Q: What does DFT (PBEsol) give for Ti [P6/mmm] (at 4 GPa)?
A: The calculated band gap is 0.00 eV.
In experiments on Ti (P63/mmc) at ambient pressure, the band gap is 0 eV (a metal, no gap).

Q: What does r2SCAN+D4 give for SrMg2As2 [P-3m1]?
A: The volume is 24.8 Å3/atom.